First-principles data

Within LDA, RuAl (#187) is found to have a heat of formation of -0.46 eV per atom. Experimentally, RuAl (Pm-3m) has a formation enthalpy of -120 kJ/mol. Within WC, LaZn (#221) is found to have a heat of formation of -0.21 eV per atom. In the lab, it shows a formation enthalpy of -59.99 kJ/mol (powder, 298 K, solution calorimetry in liquid tin). Within WC, half-Heusler ScAuSn (#216) (remark: doubtful: it includes the strain energy of another functional's geometry) is found to have a heat of formation of -0.85 eV per atom. TiNbRu2 (#123) was studied in r2SCAN, where its heat of formation equals -0.56 eV per atom. Within PBE+D4, HgMgS2 (#156) is found to have a heat of formation of -0.86 eV per atom. Ni2AgIn (#225) was studied in r2SCAN, where its heat of formation equals 0.02 eV per atom. Ti3MoAl2N2 (P3m1) was studied in LDA (remark: doubtful: it includes the strain energy of another functional's geometry), where its heat of formation equals -1.32 eV per atom. Within PBE, ilmenite NaNbO3 is found to have a heat of formation of -2.53 eV per atom. Experimentally, NaNbO3 (Pbcm) has a formation enthalpy of -1315.9 kJ/mol (298 K). TaPt2Al (P4/mmm) was studied in AM05, where its heat of formation equals -0.80 eV per atom. Within PET-OMAD-S (machine-learned potential), WSiAs (P4/nmm) is found to have a heat of formation of -0.17 eV per atom. TaGeSi (I4mm) was studied in r2SCAN, where its heat of formation equals -0.24 eV per atom. AuSn2 (#225) was studied in MACE-MPA-0 (machine-learned potential), where its heat of formation equals -0.13 eV per atom. As measured, AuSn2 (Pbca) has a formation enthalpy of -10.14 kcal/mol (298.15 K). IrRhAg2 (#156) was studied in PBEsol, where its heat of formation equals 0.16 eV per atom. Within WC, cubic CsK2Sb is found to have a heat of formation of -0.43 eV per atom. perovskite KMgF3 (#221) was studied in r2SCAN+D3(BJ), where its heat of formation equals -3.61 eV per atom. Within PET-OMAD-S (machine-learned potential), AgAlSi (#129) is found to have a heat of formation of 0.15 eV per atom. Within PBEsol, GaAlAs2 (#166) is found to have a heat of formation of -0.13 eV per atom. Within PBEsol, LiPt7 (#225) is found to have a heat of formation of -0.25 eV per atom. Within LDA, W3Ru (Pm-3m) is found to have a heat of formation of 0.25 eV per atom. Within WC, TaVN (#129) is found to have a heat of formation of -0.99 eV per atom. Mg4Ag4SbAs3 (#215) was studied in PBEsol, where its heat of formation equals -0.23 eV per atom. Within PBEsol, KTiS2 (#164) is found to have a heat of formation of -1.40 eV per atom. Within PBEsol, NbTaW2 (#123) is found to have a heat of formation of -0.07 eV per atom. Within PBEsol, defect chalcopyrite CdIn2Se4 (I-4) is found to have a heat of formation of -0.53 eV per atom.